PET-OMat-S (machine-learned potential) predicts that PbPdCo2O4 (lead palladium cobalt oxide) in P2/m, monoclinic (uniaxial strain ∥ [010]: +1.5%, transverse dimensions constant) has a strain energy of 2.091 meV/atom and a uniaxial tensile stress (negative in compression) of 3.788 GPa.
DFT (PBE) predicts that InAlAsN in Pmm2 (-0.75% biaxial strain in the (001) plane) has an a-axis lattice constant of 3.271 Å, a cell parameter along the b axis of 4.011 Å, a lattice parameter c of 5.685 Å, a ρ_calc of 5.136 g/cm³, an average distance from each atom to its closest neighbor of 2.140 Å and a shortest Al–neighbor distance in the first coordination shell of 1.901 Å.
PBE+D3(BJ) predicts that BiSbTe2 in P3m1 has an a-axis lattice constant of 4.355 Å, a lattice parameter c of 23.73 Å, a ρ_calc of 7.489 g/cm³ and an average distance from each atom to its closest neighbor of 3.061 Å.
DFT (r2SCAN) gives MoFe in Cmme an electronic density of states near the Fermi level (within about 0.2 eV) of 0.647 states/eV per atom, a DOS spin polarization near EF of -0.25 % and a max. atomic spin moment ms of 2.845 μ_B.
DFT (PBEsol) gives the Ir-Pt compound Ir7Pt in Cmmm, orthorhombic (+1.2% biaxial strain parallel to (010)) an electronic density of states near the Fermi level (within about 0.2 eV) of 1.028 states/eV per atom, a strain energy of 7.785 meV/atom and an average in-plane stress (tensile positive) of 7.183 GPa.
MACE-MPA-0 (machine-learned potential) gives the La-Ni-Cu compound LaNi4Cu in P-6m2, hexagonal a formation energy of -0.3 eV per atom. In experiments on LaNi4Cu (P6/mmm), the formation enthalpy is -143.1 kJ/mol (298 K).
DFT (PBEsol) predicts that CdZnW2O8 (cadmium zinc tungsten oxide) in P2, monoclinic (P = 10 GPa) has an atomic volume of 11 Å³ per atom.
DFT (PBEsol) predicts that hawleyite (CdS) (remark: without LO-TO splitting) has a highest-frequency Γ mode without LO–TO splitting of 232 cm⁻¹. In experiments on CdS (F-43m), the highest zone-centre phonon is 246 cm⁻¹ (film, 4.1 nm, 100 K, in situ resonant Raman).
GW (G₀W₀@PBEsol) predicts that Mg3ZnO4 (magnesium zinc oxide) in Pm-3m, cubic has a calculated Eg (direct) of 5.539 eV.
DFT (PBE) gives B19 IrW in Pmma, orthorhombic an atomic volume of 15 Å³ per atom. Experimentally, it has a volume of 14.78 Å³/atom (diffraction).
HSE06@PBE predicts that LiCaN (lithium calcium nitride) in Pnma, orthorhombic (-2% biaxial strain parallel to (001)) has a calculated energy gap of 2.6 eV.
MACE-MPA-0 (machine-learned potential) predicts that the Mn-Fe-Sn compound Mn5FeSn2 in Amm2, orthorhombic (P = 15 GPa) has an atomic volume of 13 Å³ per atom.